{"formula": "Ag2CdSnS4", "sg": "Pm", "case": "interstitial Co", "xc": "the study of a defect (r2SCAN+rVV10, against HSE06's band edges)", "formation energy of the defect with the Fermi level at mid-gap, under growth conditions that favour it [eV]": 1.00, "interstitial E_f at E_F = E_g/2 (elemental chemical potential) [eV]": 0.09}
{"formula": "Ba24O36Sr11Ti", "sg": "No. 1", "xc": "r²SCAN", "V/N [Å³ per atom]": 19.8}
{"formula": "In3Zr2", "sg": "No. 83", "xc": "r2SCAN+rVV10", "total magnetic moment per atom [μB per atom]": 0.00}
{"formula": "Ge3SrZn4", "sg": "No. 123", "xc": "r²SCAN", "shear modulus of elasticity [GPa]": 32, "modulus of elasticity in tension [GPa]": 82}
{"formula": "Dy4HgSe2", "sg": "No. 139", "xc": "r2SCAN+rVV10", "V/N [Å³ per atom]": 25.8}
{"formula": "Sc3Te2S2", "sg": "C2/m", "xc": "r²SCAN", "enthalpy of formation [eV atom⁻¹]": -1.79}
{"formula": "N2TlY3", "sg": "No. 194", "case": "(10-12) slab", "xc": "r²SCAN", "electron work function [eV]": 3.00}
{"formula": "Al3Fe8", "sg": "No. 166", "xc": "r²SCAN", "elongation of the equilibrium morphology": 1, "flatness of the minimum-surface-energy crystal shape": 1, "weighted surface energy γ̄ (Wulff shape) [J m⁻²]": 2.199, "formation energy of a 5 nm nanoparticle [eV atom⁻¹]": 0.035, "sphericity Ψ of the equilibrium particle shape": 0.96}
{"formula": "BaCu2O2", "sg": "I41/amd", "xc": "r2SCAN+rVV10", "bulk modulus B [GPa]": 80}
{"formula": "Sb2Se2Te", "sg": "No. 166", "xc": "optB86b-vdW", "enthalpy of formation [eV atom⁻¹]": -0.18}
{"formula": "Ag15Al16NaS24Se8", "sg": "No. 1", "case": "(112) slab", "xc": "r²SCAN", "surface energy [J m⁻²]": 0.52}
{"formula": "beta-Si3N4", "sg": "P63/m", "case": "interstitial O", "xc": "r²SCAN", "binding energy of a single interstitial O atom [eV]": -1.65, "excess volume of the cell with one added O atom over the pristine cell [Å³]": 2.6, "net spin moment change of the simulation cell after inserting one oxygen atom [μB]": 0.00}
{"formula": "perovskite strontium metagermanate", "xc": "the study of doping limits (r2SCAN, against HSE06's band edges)", "n-type Fermi-level pinning position below the conduction band edge [eV]": -1.69, "E_pin(p-type) − E_VBM [eV]": 0.94, "doping limit (lesser of n-type and p-type) [eV]": -1.69}
{"formula": "GdNi7O12", "sg": "No. 204", "case": "point defect V(O)⁰", "xc": "r2SCAN+U", "total magnetic moment change ΔM upon vacancy formation [μB]": 2}
{"formula": "Ca2RhZn3", "sg": "No. 166", "xc": "r²SCAN", "shear modulus of elasticity [GPa]": 34, "modulus of elasticity in tension [GPa]": 88}
{"formula": "F6FePd", "sg": "No. 148", "xc": "r2SCAN+U", "enthalpy of formation [eV atom⁻¹]": -2.02}
{"formula": "RuTmZn", "sg": "No. 74", "case": "(001) slab", "xc": "r²SCAN", "surface energy [J m⁻²]": 1.60}
{"formula": "BiAl7C32N16H32Br24", "sg": "No. 5", "xc": "r2SCAN+D4", "V/N [Å³ per atom]": 15.8}
{"formula": "FeSi-type ruthenium monosilicide", "xc": "HSE06 with spin-orbit coupling where it matters, averaged at 300 K, over all directions", "HSE06 mean hole effective mass m_h* [m0]": 1.21}
{"formula": "Al4Fe3Mn", "sg": "No. 123", "case": "without spin polarization", "xc": "r²SCAN", "computed electronic band gap [eV]": 0.00}
{"formula": "Rh3Zn2Si", "sg": "Cmmm", "xc": "r²SCAN", "volumetric mass density [g cm⁻³]": 9.96, "formation energy with respect to competing phases [meV per atom]": -17, "energy of cohesion [eV atom⁻¹]": 4.66, "Fermi-level density of states [per eV per atom]": 0.22}
{"formula": "Cr3Si-type trimolybdenum silicide", "xc": "r²SCAN", "r²SCAN adsorption energy of H [eV]": -0.92}
{"formula": "olivine-type cadmium orthogermanate", "case": "atoms: as cut", "expt.": "band gap 3.15 eV (powder, photoelectrolysis spectra)", "xc": "G₀W₀@r2SCAN", "computed G₀W₀ quasiparticle band gap [eV]": 3.25}
{"formula": "GdO4V2", "sg": "No. 62", "xc": "HSE", "computed E_g^dir [eV]": 0.76}
{"formula": "BaLa2MgO5", "sg": "No. 140", "xc": "r²SCAN", "volumetric mass density [g cm⁻³]": 6.21, "formation energy with respect to competing phases [meV per atom]": 28, "energy of cohesion [eV atom⁻¹]": 6.17}
{"formula": "Ba5Bi3O11", "sg": "No. 38", "xc": "r²SCAN", "enthalpy of formation [eV atom⁻¹]": -2.10}
{"formula": "CdGa2S4 (cadmium gallium sulfide)", "sg": "No. 12", "expt.": "CdGa2S4 (I-4): volume 22.37 Å³/atom (diffraction)", "xc": "r²SCAN", "V/N [Å³ per atom]": 22.8}
{"formula": "MnSbZn", "sg": "No. 11", "expt.": "MnSbZn (ZrSiSe type, P4/nmm): density 7.11 g/cm³ (refined occupancies Mn 0.889, Zn 0.942, X-ray diffraction)", "xc": "r²SCAN", "volumetric mass density [g cm⁻³]": 7.09, "formation energy with respect to competing phases [meV per atom]": 38, "Fermi-level density of states [per eV per atom]": 0.40}
{"formula": "AgBiMo2O8", "sg": "No. 12", "xc": "r2SCAN+rVV10", "m*_DOS,e [m0]": 2.02, "density of states effective mass of holes m_dh [m0]": 5.67, "minimum energy separation to the next conduction band for states near the CBM [eV]": 0.09, "m*_e along the lightest axis [m0]": 1.03, "largest principal value of the conduction-band effective mass tensor [m0]": 3.49, "energy separation between the CBM and the opposite-spin conduction band edge [eV]": 0.00}
{"formula": "Au6Pd", "sg": "No. 166", "case": "(11-20) slab", "xc": "r²SCAN", "electron work function [eV]": 5.15}
{"formula": "As2BeK4", "sg": "No. 166", "expt.": "volume 34.33 Å³/atom (diffraction)", "xc": "HSE06+D3", "V/N [Å³ per atom]": 31.9}
{"formula": "Fe3Ir2", "sg": "No. 12", "xc": "r²SCAN", "lowest antisite pair formation energy [eV]": 0.36}